Calculated properties

Within MACE-MPA-0 (machine-learned potential), tetragonal MgSSnTe (P4/mmm) is found to have a volume of 26.0 Å³ per atom.

hexagonal AuScZn (P6₃/mmc) was studied in PET-MAD-S 1.6 (machine-learned potential), where its lowest optical phonon at the zone centre (negative if imaginary) equals 60.67 cm⁻¹.

Within SevenNet-0 (machine-learned potential), orthorhombic GeHfO₈SiW (Imm2) is found to have a bulk modulus of 230 GPa.

Within LDA, rhombohedral hafnium trichloride (R3̄) (remark: doubtful: it includes the strain energy of another functional's geometry) is found to have a formation energy of -1.89 eV per atom. As measured, HfCl3 (phase not stated) has a formation enthalpy of -195 kcal/mol (298 K).

Zr2Mo5CrN8 (P2/m) (+3.6% biaxial strain in the (001) plane) was studied in LDA, where its density of states within about 0.4 eV of the Fermi level equals 0.519 states/eV per atom and its largest spin moment on one atom equals 0.023 μB.

tetragonal F₄MgZn (P4̄2₁m) (under biaxial strain of +3% in the (001) plane) was studied in PBE, where its volume equals 12.2 Å³ per atom.

hexagonal zinc telluride (P6₃mc) was studied in HSE06@PBE, where its computed band gap equals 1.94 eV. Experimentally, ZnTe (P63mc) has a band gap of 2.3 eV (nanostructure, micro-photoluminescence of single nanowires at room temperature).

Within PBEsol, Hf (P6/mmm) (remark: without LO-TO splitting) is found to have a highest zone-center phonon of 121 cm⁻¹.

TiIr2NiSi4 (Pm) was studied in revTPSS, where its density of states within about 0.2 eV of the Fermi level equals 0.551 states/eV per atom.

Within GFN1-xTB (tight binding), orthorhombic AlAs₃Ga₃P (Amm2) (under uniaxial strain of +1.6% in the [010] direction) is found to have a volume of 23.2 Å³ per atom.

A freestanding sheet of Ga₂Li₃S₆Sc was studied in HSE06, where its computed smallest direct gap equals 3.741 eV.

Within LDA, trigonal CrHfN₃Zr (P3m1) (same cell size and shape as HfZrTiN₃) is found to have a density of states within about 0.2 eV of the Fermi level of 0.355 states/eV per atom, a spin polarisation near the Fermi level of -4.50 % and a largest spin moment on one atom of 2.208 μB.

perovskite sodium antimonate (Pnma) (initial structure: Pnma) was studied in MACE-MPA-0 (machine-learned potential), where its volume equals 11.7 Å³ per atom. When it is measured, the volume is 11.21 Å³/atom (diffraction).

trigonal In₄S₂SeTe (P3m1) was studied in PET-MAD-S 1.6+D3(BJ) (machine-learned potential), where its bulk modulus equals 29 GPa.

orthorhombic Al₂Co₃Pt₃ (Fmmm) was studied in r2SCAN, where its magnetic moment equals 0.64 μB per atom.

Within r2SCAN, FeCoPtNi (Pmmm) is found to have a density of states within about 0.2 eV of the Fermi level of 0.505 states/eV per atom, a mean Fermi velocity of 4.690 10⁵ m/s, a spin polarisation near the Fermi level of -44.10 % and a largest spin moment on one atom of 3.125 μB.

Within PBEsol, trigonal tellurium (P3₂21) is found to have a volume of 32.0 Å³ per atom. As measured, it has a volume of 33.94 Å³/atom (diffraction).

Within LDA, trigonal CdSSeZn (P3m1) (under biaxial strain of +0.5% in the (0001) plane) is found to have an energy relative to the unstrained cell of 0.337 meV/atom and a mean in-plane stress, positive in tension of 0.591 GPa.

InBNP (P3m1) (at 5 GPa) was studied in PBE, where its bulk modulus equals 147 GPa.

γ-nickel was studied in LDA (VWN), where its density of states within about 0.2 eV of the Fermi level equals 1.698 states/eV per atom, its mean Fermi velocity equals 2.814 10⁵ m/s, its spin polarisation near the Fermi level equals -78.83 %, its largest spin moment on one atom equals 0.603 μB, its Drude plasma energy (mean over directions) equals 7.184 eV and its resistivity times mean free path, ρλ (mean over directions) equals 3.837 10⁻¹⁶ Ω m². Experiment gives it an ordered moment of 0.6 μB (fcc, for Ni, 0 K, neutron diffraction) and a plasma energy of 4.9 eV. Experiment gives Ni (Fm-3m) a product of resistivity and mean free path of 18.3 10⁻¹⁶ Ω m² (film, 295 K, by Fuchs' model, Fuchs-Sondheimer fit of resistivity against thickness).

Within PBEsol, rhombohedral AlAsGaSb (R3m) (+2% [0001] uniaxial strain, lateral dimensions fixed) is found to have a lowest optical phonon at the zone centre (negative if imaginary) of 56.09 cm⁻¹.

Within PBEsol, monoclinic NbO₄Zr (P2₁) (remark: doubtful: it includes the strain energy of another functional's geometry) is found to have a formation energy of -3.05 eV per atom.

cubic Ag₂Cd (Fd3̄m) was studied in PBE, where its density of states within about 0.2 eV of the Fermi level equals 0.324 states/eV per atom.

antiperovskite Ca3SnO (Pm-3m) (+2.25% uniaxial strain along [001], other dimensions held) was studied in CHGNet 0.3.0+D3(BJ) (machine-learned potential), where its energy relative to the unstrained cell equals 2.962 meV/atom and its uniaxial stress, positive in tension equals 2.072 GPa.